First-principles data

Formula; Space group; Case; Method; Remark; Result; lab value
NbYO4; P-4m2, No. 115; -; HSE06@PBE; -; calculated bandgap energy 3.9 eV; NbYO4 (C2/c): band gap 4.4 eV (transmittance)
Cs2ClBr; P4/mmm, No. 123; biaxially strained by -3% in the (001) plane; DFT-PBEsol; -; electron effective mass 0.45 m_0; -
Mo2V2S7Se; Pm; -1% uniaxial strain along [001]; PBE+D3(BJ); -; volume 17 Å3/atom; -
ZnLiC12; P6/mmm, No. 191; -; DFT-r2SCAN; doubtful: it relaxed to a cell whose proportions differ from the given one's by over 8%; volume 12 Å3/atom; -